First-principles data

Within rev-vdW-DF2, Al-site Zn (Zn_Al) (next to 8 Al and 4 Nb) in Al6NbTi [P4/mmm] (1 in every 24 substituted) (remark: doubtful: it includes the strain energy of another functional's geometry) is found to have a substitution energy of 0.5 eV.
The (110) face of full-Heusler Rh2MnGe (film thickness 4.3 Å) was studied in PW91, where its work function equals 4.4 eV.
A 2D sheet of ε-gallium monotelluride (3-layer) was studied in rev-vdW-DF2, where its calculated smallest direct gap equals 0.904 eV. Experiment gives GaTe (P63/mmc) a smallest direct gap of 1.45 eV (film, optical transmission).
InCr2 [I4/mmm] was studied in r2SCAN+rVV10, where its density of states within about 0.2 eV of the Fermi level equals 0.778 states/eV per atom and its mean Fermi velocity equals 3.422 10⁵ m/s.
A neutral vacant Mo site (Va_Mo) in a sheet of MoTe4Br (supercell size: 36 atoms) was studied in revTPSS, where its calculated widest gap near the Fermi level equals 0.844 eV and its calculated gap between filled and empty levels equals 0.844 eV.
The (100) surface of D023 ZrAl3 [I4/mmm] (6.0 Å film) was studied in r2SCAN (remark: doubtful: it includes the strain energy of another functional's geometry), where its surface energy equals 1.8 J/m².
A neutral P vacancy (next to 3 Mn and 6 Ni) in MnNiP [P-62m] (27-atom cell) was studied in r2SCAN, where its density of states within about 0.4 eV of the Fermi level equals 0.491 states/eV per atom, its spin polarisation near the Fermi level equals -23.59 %, its net spin moment of the cell equals 27.97 μB and its largest spin moment on one atom equals 3.416 μB.
A 2D sheet of TiHfSiGeTe8 was studied in PET-MAD-S 1.6+D3(BJ) (machine-learned potential), where its formation energy equals -0.4 eV per atom.
Within HSE06@PBE, the (0001) face of α-gallium sesquioxide [R-3c] (film thickness 9.0 Å) is found to have a calculated smallest direct gap of 4.635 eV. Measurements on bulk Ga2O3 (α (corundum), R-3c) find a smallest direct gap of 5.3 eV.
Cd-site Cu (Cu_Cd) in cadmium(II) telluride (1 in every 16 substituted) was studied in PBEsol, where its lattice constant a equals 6.446 Å, its mean distance from the doped site to its 4 nearest neighbours equals 2.562 Å and its change in volume per atom equals -2.310 %.
Within PBEsol, a neutral O interstitial (O_i) in Sc2YLaO6 [R3] (30-site supercell, all Δμ = 0 relative to the elemental phases) is found to have a formation energy of 0.3 eV.
Within r2SCAN, the (010) face of MoTiP2 [Imm2] (film thickness 4.9 Å) is found to have a work function of 4.5 eV.
Within PBE, Au4ZrLu [C2/m] is found to have a lowest optical phonon at the zone centre (negative if imaginary) of 67.53 cm⁻¹.
The (100) face of GeSc2Te4 [I-4m2] (film thickness 5.9 Å) was studied in PBE, where its calculated band gap equals 0.9 eV.
The (11-20) face of InBNSb [R3m] (film thickness 9.0 Å) was studied in PBEsol, where its mean distance to the nearest neighbour equals 1.836 Å, its distance between the film's outermost nuclei equals 7.771 Å and its shortest distance between two atoms equals 1.352 Å.
Within r2SCAN, a neutral vacant As site (Va_As) (site 4 of 5) in In6PAs5 [P3m1] (36-site supercell, all Δμ = 0 relative to the elemental phases) is found to have a formation energy of 2.9 eV.
Within HSE06@PBE, Al2PAs [P-4m2] is found to have a calculated widest gap near the Fermi level of 1.903 eV and a calculated gap between filled and empty levels of 1.903 eV.
Within PBE, the (001) face of Zr2Ag [I4/mmm] (film thickness 6.1 Å) is found to have a mean distance to the nearest neighbour of 2.981 Å, a distance between the film's outermost nuclei of 3.774 Å and a shortest distance between two atoms of 2.981 Å.
The (001) surface of MoCr2Ge6 [C222] (20.0 Å film) was studied in PBE (remark: doubtful), where its mean distance to the nearest neighbour equals 2.534 Å, its distance between the film's outermost nuclei equals 18.15 Å and its shortest distance between two atoms equals 2.393 Å.
The (100) face of Al5P2As3 [I-4m2] (film thickness 4.0 Å) was studied in HSE06, where its electron affinity equals 3.5 eV.
The (001) surface of PtSn4 [Ccce] (12.8 Å film) was studied in r2SCAN+SOC, where its density of states within about 0.2 eV of the Fermi level equals 0.426 states/eV per atom.
A neutral Pd vacancy (site 1 of 2) in dhcp Pd [P63/mmc] (36-atom cell, from the pure elements) was studied in PBEsol, where its formation energy equals 1.4 eV.
Within PBE, ZnCuSSe [P3m1] (remark: without LO-TO splitting) is found to have a highest zone-center phonon of 282 cm⁻¹.
Pb2Cs2IBr5 [I4/mmm] was studied in PBE+D3(BJ) (remark: doubtful: it includes the strain energy of another functional's geometry), where its energy of mixing from CsPbBr3 and CsPbI3 in the Pm-3m structure equals 3.372 meV/atom.